Simulation summary

[DFT (PBEsol)] strontiofluorite (SrF2), ε_biax = +1.5% in the (110) plane, all other strains zero (remark: doubtful): hole conductivity effective mass (directional harmonic mean) = 2.168 m_e
[revPBE+D3(BJ)] zinc-blende ZnS [No. 216], under biaxial strain of +1.6% in the (001) plane: hole conductivity effective mass (directional harmonic mean) = 0.373 m_e [expt.: unstrained ZnS (zincblende, F-43m): hole mass = 0.59 m_e (300 K)]
[r2SCAN meta-GGA] BN [No. 216], under biaxial strain of -0.5% in the (111) plane: hole conductivity effective mass (directional harmonic mean) = 0.502 m_e, E_strained − E_unstrained = 1.151 meV/atom, mean biaxial stress (tension positive) = -5.544 GPa
[PBE+D3(BJ)] zinc-blende CdTe, under biaxial strain of +1.5% in the (001) plane: hole conductivity effective mass (directional harmonic mean) = 0.148 m_e [expt.: unstrained CdTe (zincblende, F-43m): hole mass = 0.75 m_e (300 K)]
[DFT (PBEsol)] ScNiSb [No. 216], fixed LuNiSb cell (remark: doubtful: the gap is so narrow that the bands may be inverted): hole conductivity effective mass (directional harmonic mean) = 0.329 m_e
[WC] CaMg2Bi2 [No. 164], P = 4 GPa: hole conductivity effective mass (directional harmonic mean) = 0.138 m_e [expt.: CaMg2Bi2 (P-3m1) at ambient pressure: hole mass = 0.46 m_e (single crystal, density-of-states mass from room-temperature Seebeck and Hall data)]
[DFT (PBEsol)] TiSiC2 [No. 156], +2% strain applied along the [0001] axis (remark: doubtful): hole conductivity effective mass (directional harmonic mean) = 0.378 m_e
[DFT-LDA] HfNiGe [F-43m]: hole conductivity effective mass (directional harmonic mean) = 0.546 m_e, G_VRH = 95.45 GPa, Young's modulus E in the Hill approximation = 241.4 GPa, C11 = 294.0 GPa, C12 = 109.3 GPa
[DFT (PBEsol)] Sc2InN3 [No. 164]: hole conductivity effective mass (directional harmonic mean) = 0.394 m_e, G_VRH = 124.6 GPa, Young's modulus E in the Hill approximation = 310.1 GPa, C11 = 402.4 GPa, C12 = 112.7 GPa
[GLLB-SC] sellaite (MgF2), P = 4 GPa: hole conductivity effective mass (directional harmonic mean) = 4.284 m_e
[DFT-LDA] Na2HI [No. 123]: hole conductivity effective mass (directional harmonic mean) = 1.070 m_e
[GLLB-SC] stishovite (SiO2) [P42/mnm], -3.6% uniaxial strain along [110], other dimensions held: hole conductivity effective mass (directional harmonic mean) = 1.467 m_e
[PBE+D4] magnesite (MgCO3) [No. 167], under biaxial strain of +0.5% in the (0001) plane: hole conductivity effective mass (directional harmonic mean) = 3.650 m_e, E_strained − E_unstrained = 0.426 meV/atom, mean biaxial stress (tension positive) = 1.358 GPa
[DFT (PBEsol)] InAlN2 [No. 160], under biaxial strain of -0.8% in the (0001) plane: hole conductivity effective mass (directional harmonic mean) = 0.336 m_e, E_strained − E_unstrained = 1.843 meV/atom, mean biaxial stress (tension positive) = -2.749 GPa
[DFT-LDA] AgScO2 [No. 194]: hole conductivity effective mass (directional harmonic mean) = 1.418 m_e
[DFT (PBEsol)] MgAl2O4 spinel [No. 227], -3% strain applied along the [001] axis (remark: doubtful): hole conductivity effective mass (directional harmonic mean) = 7.010 m_e
[r2SCAN meta-GGA] AlBPSb [No. 156], P = 9 GPa: hole conductivity effective mass (directional harmonic mean) = 0.297 m_e
[PBE+D3] K2Te [Fm-3m], +1% biaxial strain in the (001) plane (remark: doubtful): hole conductivity effective mass (directional harmonic mean) = 2.457 m_e
[DFT (PBE)] rutile SnO2 [No. 136], P = 1.5 GPa: hole conductivity effective mass (directional harmonic mean) = 1.501 m_e
[GLLB-SC] half-Heusler TiPdSn: hole conductivity effective mass (directional harmonic mean) = 0.653 m_e
[DFT (PBE)] Ga2AlN3 [No. 119], fixed In2AlN3 cell: hole conductivity effective mass (directional harmonic mean) = 0.246 m_e
[DFT (PBEsol)] Al4As3P [P-43m]: hole conductivity effective mass (directional harmonic mean) = 0.257 m_e, G_VRH = 40.97 GPa, Young's modulus E in the Hill approximation = 104.2 GPa, highest Gamma-point phonon wavenumber of the calculated cell = 394.9 cm^-1, ΔE_mix vs. F-43m AlP and F-43m AlAs = 5.049 meV/atom, Poisson's ratio (Hill) = 0.271
[DFT-LDA] TiRuAl2 [F-43m]: hole conductivity effective mass (directional harmonic mean) = 0.603 m_e
[DFT (PBEsol)] RbLaS2 [No. 166]: hole conductivity effective mass (directional harmonic mean) = 0.753 m_e, G_VRH = 23.09 GPa, Young's modulus E in the Hill approximation = 58.26 GPa, C11 = 80.20 GPa, C12 = 25.23 GPa